- Zr₆C₅ (space group #12): r2SCAN V/N 14 Å³ per atom
- Au₅CuSn₆ (space group #162): LDA V/N 21 Å³ per atom
- TaMoRuPt (space group #47): HISS V/N 15 Å³ per atom
- NbCr2SeS5 (space group Cm): rev-vdW-DF2 V/N 18 Å³ per atom
- BaIrIn₂ (space group #160): PET-MAD-S 1.6 (machine-learned potential) V/N 28 Å³ per atom [measured: BaIrIn2 (Cmcm): volume 25.71 Å³/atom (diffraction)]
- BaIn₆Al₂ (space group #123): r2SCAN V/N 27 Å³ per atom
- Hf4TaMo3Ge4 (space group Pm): BEEF-vdW V/N 18 Å³ per atom
- Os₄Ga (space group #87): MACE-MPA-0 (machine-learned potential) V/N 14 Å³ per atom
- PdNi2Si2 (space group P4/mbm): mBEEF V/N 12 Å³ per atom
- PdSn2 (space group Fm-3m): r2SCAN-L V/N 23 Å³ per atom [measured: PdSn2 (I41/acd): volume 21.37 Å³/atom (diffraction)]
- Ti₂Pt₂S₅O₃ (space group #8): r2SCAN V/N 16 Å³ per atom
- Ti₃Mo₅ (space group #229): PBEsol V/N 15 Å³ per atom
- Cr₆N₂AsP (space group #121): HSE12 (remark: doubtful) V/N 12 Å³ per atom
- CdHgOSe (space group #29): r2SCAN V/N 21 Å³ per atom
- CaAuIn (space group #62): r2SCAN V/N 24 Å³ per atom [measured: volume 23.72 Å³/atom (diffraction)]
- TiTaNb2C3 (space group R3m): PBEsol V/N 12 Å³ per atom
- MgAgCl₃ (space group #162): PET-OMat-S (machine-learned potential) V/N 25 Å³ per atom
- PuMn₂Si₂ (space group #139): PBEsol V/N 15 Å³ per atom
- Mg₃Cd₂HgTe₆ (space group #8): HSE06 V/N 35 Å³ per atom
- TiMnIrZn (space group #216): MACE-MPA-0 (machine-learned potential) V/N 14 Å³ per atom
- HgGa2Se2 (space group C2/m): PBEsol V/N 26 Å³ per atom
- ScPd₂Sn (space group #194): PET-MAD-S 1.6 (machine-learned potential) V/N 19 Å³ per atom [measured: ScPd2Sn (Fm-3m): volume 17.19 Å³/atom (diffraction)]
- Cu2HgSnS2Se2 (space group P1): PBEsol V/N 22 Å³ per atom
- Cd2HgTe3 (space group Imm2): r2SCAN+D3(BJ)-ATM V/N 35 Å³ per atom
- Mg5Ta4 (space group I4/mmm): HSEsol V/N 19 Å³ per atom
- AlGaP2Te4Se4 (space group P1): PBEsol V/N 28 Å³ per atom
- Co10MoWSi8 (space group I4/mmm): MACE-MPA-0 (machine-learned potential) V/N 11 Å³ per atom
- BaPdSeS (space group #11): PBEsol V/N 26 Å³ per atom
- rock-salt PbTe (space group Fm-3m): SCAN+rVV10 V/N 34 Å³ per atom [measured: volume 33.60 Å³/atom (diffraction)]
- cubic monocalcium silicate perovskite: LDA V/N 9 Å³ per atom [measured: CaSiO3 (P-1): volume 13.36 Å³/atom (diffraction)]
- KLiRhF6 (space group P312): SevenNet-0 (machine-learned potential) V/N 16 Å³ per atom
- PtTa₂Se₆ (space group #12): r2SCAN+rVV10 V/N 22 Å³ per atom